How well do first-principles methods describe Co21B6Sb2 (Fm-3m)?

Lattice constant a: calculated: DFT-PBE 10.54 Å | lab: 10.594 Å (Cr23C6 type (tau)); 10.595 Å (Cr23C6 type (tau))
Volume: calculated: DFT-PBE 10.11 Å³/atom; DFT (r2SCAN) 9.98 Å³/atom | lab: 10.25 Å³/atom (diffraction)